Simulation summary

WMoSO3 [Amm2]
functional: PET-MAD-S 1.6 (machine-learned potential)
Hill-averaged shear modulus GH: 90.98 GPa
modulus of elasticity (Hill average): 235.9 GPa
maximum zone-centre vibrational frequency of the computational cell: 604.7 cm-1
Voigt-Reuss-Hill Poisson ratio ν_VRH: 0.296
longitudinal sound velocity vl (polycrystalline): 6.349 km s⁻¹
transverse wave speed cT in a polycrystalline solid: 3.415 km s⁻¹

rhombohedral perovskite BiAlO3
functional: PET-OMat-S (machine-learned potential)
Hill-averaged shear modulus GH: 68.44 GPa
modulus of elasticity (Hill average): 173.9 GPa
c11: 286.1 GPa
c12: 110.6 GPa
c13: 40.49 GPa
c33: 212.7 GPa

Zn10S6Te3Se [P1]
functional: Stillinger-Weber (force field)
Hill-averaged shear modulus GH: 34.48 GPa
modulus of elasticity (Hill average): 91.11 GPa
maximum zone-centre vibrational frequency of the computational cell: 441.0 cm-1
energy relative to the composition-weighted average of Zn5S3Se2 and Zn5S3Te2 in their C2 forms: 4.297 meV per atom

Cd4Hg4Te7Se [P3m1]
functional: MACE-MPA-0 (machine-learned potential)
Hill-averaged shear modulus GH: 12.54 GPa
modulus of elasticity (Hill average): 33.49 GPa
c11: 53.17 GPa
c12: 29.55 GPa
c13: 20.52 GPa
c33: 57.77 GPa

ScAlBr6 [R-3]
functional: PET-OMat-S (machine-learned potential)
Hill-averaged shear modulus GH: 20.09 GPa
modulus of elasticity (Hill average): 47.00 GPa
c11: 43.18 GPa
c12: 4.02 GPa
c13: 16.58 GPa
c33: 61.91 GPa

CsRbO6Cl2 [R3m]
functional: SevenNet-0 (machine-learned potential)
Hill-averaged shear modulus GH: 5.05 GPa
modulus of elasticity (Hill average): 13.40 GPa
c11: 26.83 GPa
c12: 11.49 GPa
c13: 10.24 GPa
c33: 11.57 GPa

HgZnSeTe [P3m1]
functional: GGA-PBE
Hill-averaged shear modulus GH: 16.96 GPa
modulus of elasticity (Hill average): 44.89 GPa
c11: 64.82 GPa
c12: 33.01 GPa
c13: 25.90 GPa
c33: 82.83 GPa

TiTaAl4 [Amm2]
functional: PET-OMat-S (machine-learned potential)
Hill-averaged shear modulus GH: 70.05 GPa
modulus of elasticity (Hill average): 175.8 GPa

In2GaSb3 [Imm2]
functional: MACE-MPA-0 (machine-learned potential)
Hill-averaged shear modulus GH: 20.30 GPa
modulus of elasticity (Hill average): 52.74 GPa
Voigt-Reuss-Hill Poisson ratio ν_VRH: 0.299
Vickers hardness (empirical model): 3.066 GPa
longitudinal sound velocity vl (polycrystalline): 3.610 km s⁻¹
transverse wave speed cT in a polycrystalline solid: 1.933 km s⁻¹

CsLuS2 [R-3m]
functional: GGA-PBEsol
Hill-averaged shear modulus GH: 29.81 GPa
modulus of elasticity (Hill average): 73.95 GPa
c11: 87.86 GPa
c12: 22.98 GPa
c13: 26.57 GPa
c33: 100.8 GPa

Mg2LiNi3In2 [P-4m2]
functional: SevenNet-l3i5 (machine-learned potential)
Hill-averaged shear modulus GH: 23.29 GPa
modulus of elasticity (Hill average): 64.21 GPa
maximum zone-centre vibrational frequency of the computational cell: 387.3 cm-1
energy relative to the composition-weighted average of MgNi2In and MgLi2In in their Fm-3m forms: -22.21 meV per atom
Voigt-Reuss-Hill Poisson ratio ν_VRH: 0.379
longitudinal sound velocity vl (polycrystalline): 4.366 km s⁻¹

In7As2Sb5 [R3m]
functional: PET-OMat-S (machine-learned potential)
Hill-averaged shear modulus GH: 17.40 GPa
modulus of elasticity (Hill average): 45.38 GPa
c11: 66.11 GPa
c12: 27.72 GPa
c13: 20.67 GPa
c33: 76.56 GPa

AlAg3 [Pm-3m]
functional: EAM (force field)
Hill-averaged shear modulus GH: 30.54 GPa
modulus of elasticity (Hill average): 82.83 GPa
mixing energy relative to Ag and Al in the Fm-3m structure: -25.02 meV per atom
Voigt-Reuss-Hill Poisson ratio ν_VRH: 0.356
longitudinal sound velocity vl (polycrystalline): 3.979 km s⁻¹
transverse wave speed cT in a polycrystalline solid: 1.881 km s⁻¹

SnGe2O6 [C2]
functional: GGA-PBE
Hill-averaged shear modulus GH: 16.85 GPa
modulus of elasticity (Hill average): 42.49 GPa
maximum zone-centre vibrational frequency of the computational cell: 844.1 cm-1
Voigt-Reuss-Hill Poisson ratio ν_VRH: 0.261
longitudinal sound velocity vl (polycrystalline): 3.503 km s⁻¹
transverse wave speed cT in a polycrystalline solid: 1.992 km s⁻¹

In5GaAs2P4 [P1]
functional: PET-OMat-S (machine-learned potential)
Hill-averaged shear modulus GH: 31.20 GPa
modulus of elasticity (Hill average): 79.04 GPa
maximum zone-centre vibrational frequency of the computational cell: 321.0 cm-1
energy relative to the composition-weighted average of Ga3AsP2 and In3AsP2 in their Cc forms: 7.633 meV per atom
Voigt-Reuss-Hill Poisson ratio ν_VRH: 0.267
Vickers hardness (empirical model): 4.711 GPa

ferroelectric lithium metaniobate [R3c]
functional: r²SCAN
Hill-averaged shear modulus GH: 67.24 GPa
modulus of elasticity (Hill average): 169.2 GPa
c11: 206.6 GPa
c12: 61.66 GPa
c13: 68.75 GPa
c33: 240.8 GPa
observed: shear modulus 66.2 GPa (trigonal, single crystal, 293 K, Hill average of single-crystal constants, adiabatic, resonance), Young's modulus 170 GPa, C11 198 GPa (single crystal, constant electric field, ultrasonic velocity), C12 54.7 GPa (trigonal ferroelectric, point group 3m, single crystal, 298 K, impedance spectroscopy resonance), C13 75 GPa (trigonal, single crystal, 293 K, ultrasonic), C33 245 GPa (trigonal, single crystal, 298 K)

Zn7CdS2Se2Te4 [Pm]
functional: PET-OMat-S (machine-learned potential)
Hill-averaged shear modulus GH: 22.42 GPa
modulus of elasticity (Hill average): 58.27 GPa
maximum zone-centre vibrational frequency of the computational cell: 275.8 cm-1
energy relative to the composition-weighted average of Cd4SSeTe2 and Zn4SSeTe2 in their R3m forms: 6.483 meV per atom
Voigt-Reuss-Hill Poisson ratio ν_VRH: 0.300
longitudinal sound velocity vl (polycrystalline): 3.915 km s⁻¹

In3Al3Sb2PAs3 [P31m]
functional: SevenNet-0 (machine-learned potential)
Hill-averaged shear modulus GH: 19.35 GPa
modulus of elasticity (Hill average): 51.75 GPa
maximum zone-centre vibrational frequency of the computational cell: 356.1 cm-1
energy relative to the composition-weighted average of InAlPAs and InAlSbAs in their P3m1 forms: 1.789 meV per atom
Voigt-Reuss-Hill Poisson ratio ν_VRH: 0.337
Vickers hardness (empirical model): 2.922 GPa

Nb2Cr2CN [P4mm]
functional: PET-OMat-S (machine-learned potential)
Hill-averaged shear modulus GH: 136.3 GPa
modulus of elasticity (Hill average): 347.3 GPa
c11: 409.8 GPa
c12: 213.1 GPa
c13: 147.9 GPa
c33: 466.2 GPa

cubic strontium tin oxide
functional: GGA-PBE
Hill-averaged shear modulus GH: 87.98 GPa
modulus of elasticity (Hill average): 218.9 GPa
c11: 276.7 GPa
c12: 75.63 GPa
c44: 80.47 GPa
Voigt-Reuss-Hill Poisson ratio ν_VRH: 0.244

HgTiN2 [P3m1]
functional: GGA-PBE
Hill-averaged shear modulus GH: 33.22 GPa
modulus of elasticity (Hill average): 91.58 GPa
c11: 180.2 GPa
c12: 108.4 GPa
c13: 78.93 GPa

Al2PAs [R3m]
functional: PET-OMAD-S (machine-learned potential)
Hill-averaged shear modulus GH: 38.54 GPa
modulus of elasticity (Hill average): 98.77 GPa
c11: 135.3 GPa
c12: 50.53 GPa
c13: 40.71 GPa
c33: 143.1 GPa

IrPtO4 [P-421m]
functional: SevenNet-0 (machine-learned potential)
Hill-averaged shear modulus GH: 56.30 GPa
modulus of elasticity (Hill average): 156.5 GPa
c11: 244.6 GPa
c12: 209.6 GPa
c13: 220.6 GPa
c33: 422.3 GPa

La2PtAuAl6 [Cm]
functional: MACE-MPA-0 (machine-learned potential)
Hill-averaged shear modulus GH: 46.13 GPa
modulus of elasticity (Hill average): 117.6 GPa
Voigt-Reuss-Hill Poisson ratio ν_VRH: 0.275
longitudinal sound velocity vl (polycrystalline): 4.719 km s⁻¹
transverse wave speed cT in a polycrystalline solid: 2.630 km s⁻¹
ΘD (elastic): 317.5 K

Cd5HgS3Te2Se [Pm]
functional: PET-OMAD-S+D3(BJ) (machine-learned potential)
Hill-averaged shear modulus GH: 14.23 GPa
modulus of elasticity (Hill average): 39.24 GPa
maximum zone-centre vibrational frequency of the computational cell: 292.5 cm-1
energy relative to the composition-weighted average of Cd5HgS3Te3 and Cd5HgS3Se3 in their Pm forms: 2.429 meV per atom
Voigt-Reuss-Hill Poisson ratio ν_VRH: 0.379
longitudinal sound velocity vl (polycrystalline): 3.474 km s⁻¹

ScInN2 [C2/m]
functional: PET-MAD-S 1.6 (machine-learned potential)
Hill-averaged shear modulus GH: 118.6 GPa
modulus of elasticity (Hill average): 295.4 GPa

MgZnH3F [Cm]
functional: PET-MAD-S 1.6 (machine-learned potential)
Hill-averaged shear modulus GH: 30.07 GPa
modulus of elasticity (Hill average): 78.14 GPa
maximum zone-centre vibrational frequency of the computational cell: 1542 cm-1
Voigt-Reuss-Hill Poisson ratio ν_VRH: 0.299
longitudinal sound velocity vl (polycrystalline): 5.793 km s⁻¹
transverse wave speed cT in a polycrystalline solid: 3.101 km s⁻¹

Sn2GeN4 [P21/m]
functional: PET-MAD-S 1.6+D3(BJ) (machine-learned potential)
Hill-averaged shear modulus GH: 40.62 GPa
modulus of elasticity (Hill average): 111.1 GPa
maximum zone-centre vibrational frequency of the computational cell: 850.6 cm-1
energy relative to the composition-weighted average of Ge3N4 and Sn3N4 in their P63/m forms: 37.31 meV per atom
Voigt-Reuss-Hill Poisson ratio ν_VRH: 0.367
Vickers hardness (empirical model): 6.133 GPa

Nb6CN2 [P-31m]
functional: PET-OMat-S (machine-learned potential)
Hill-averaged shear modulus GH: 96.60 GPa
modulus of elasticity (Hill average): 254.5 GPa
c11: 341.8 GPa
c12: 166.9 GPa
c13: 178.2 GPa
c33: 359.6 GPa

Sc2AlBiO6 [R3]
functional: MACE-MPA-0 (machine-learned potential)
Hill-averaged shear modulus GH: 69.97 GPa
modulus of elasticity (Hill average): 180.2 GPa
c11: 269.0 GPa
c12: 123.1 GPa
c13: 78.54 GPa
c33: 202.7 GPa

MnCoNi2 [Pmmm]
functional: PET-OMat-S (machine-learned potential)
Hill-averaged shear modulus GH: 70.59 GPa
modulus of elasticity (Hill average): 184.1 GPa

Co3Al2Fe [P-3m1]
functional: EAM (force field)
Hill-averaged shear modulus GH: 58.26 GPa
modulus of elasticity (Hill average): 156.1 GPa
maximum zone-centre vibrational frequency of the computational cell: 352.0 cm-1
energy relative to the composition-weighted average of CoAl and CoFe in their Pm-3m forms: -78.84 meV per atom
Voigt-Reuss-Hill Poisson ratio ν_VRH: 0.340
longitudinal sound velocity vl (polycrystalline): 6.122 km s⁻¹